DFT results

Calculations on MoCrN2 in R3m with r²SCAN yield a heat of formation of -0.63 eV/atom.
With r²SCAN, we obtain for Pt4Si in Cmmm a density ρ of 17.38 g/cm3, an energy relative to competing phases of 13 meV/atom, a cohesive energy Ec of 5.95 eV/atom and an electronic DOS g(EF) of 0.45 per eV per atom.
With r²SCAN, we obtain for V3C2 in Fddd a magnetic moment of 0.00 μB per atom.
With r²SCAN, we obtain for In2MgCu2S5 in Cm a heat of formation of -0.82 eV/atom.
Calculations on Ga2Co3Nd in Cmmm with r²SCAN yield a heat of formation of -0.25 eV/atom.
With optB86b-vdW, we obtain for Cu3K3P2 in R-3m a magnetic moment of 0.00 μB per atom.
With r²SCAN, we obtain for zinc orthosilicate (Zn2SiO4) in P21/c a heat of formation of -2.20 eV/atom. Experiment gives Zn2SiO4 (willemite, R-3) a formation enthalpy of -1636.5 kJ/mol (298 K).
With r²SCAN, we obtain for Ti4Fe3CoSb4 in P-43m a max. atomic moment of 1.92 μB, a magnetisation μ0M of 0.16 T, an absolute value of the spin polarization at EF of 95 % and an energy of the lowest non-ferromagnetic order relative to the ferromagnetic state of 19 meV per magnetic atom.
With HSE06, we obtain for Fe3CoCs3O8 in Cc a calculated energy gap of 2.81 eV.
With r²SCAN, we obtain for the (130) surface of Ti4N5 in I4/m a specific surface energy of 1.27 J m⁻².
With r²SCAN+U, we obtain for MoCrF7 in P-1 an average volume per atom of 13.0 Å³ per atom.
With r²SCAN+U, we obtain for hübnerite (manganese tungsten oxide) a bulk modulus B0 of 139 GPa. Experimentally, it has a bulk modulus of 131 GPa (single crystal, high-pressure single-crystal diffraction of Macavei and Schulz).
Calculations on Al5NiMg in P2/m with r²SCAN yield a magnetic moment of 0.00 μB per atom.
Calculations on GaPtSi2 in Cmcm with r²SCAN yield a density ρ of 7.52 g/cm3, an energy relative to competing phases of 32 meV/atom, a cohesive energy Ec of 4.86 eV/atom and an electronic DOS g(EF) of 0.26 per eV per atom.
Calculations on the (100) surface of Ni2Pd4In in Cmmm with PBEsol yield a work function φ of 4.87 eV.
Calculations on claudetite I (diarsenic trioxide) with evGW0 from r²SCAN yield a minimum vertical QP gap in eigenvalue-only self-consistent GW with fixed W (evGW0) of 6.35 eV. In the lab, As2O3 (P21/c) shows a band gap of 4.0 eV (monoclinic).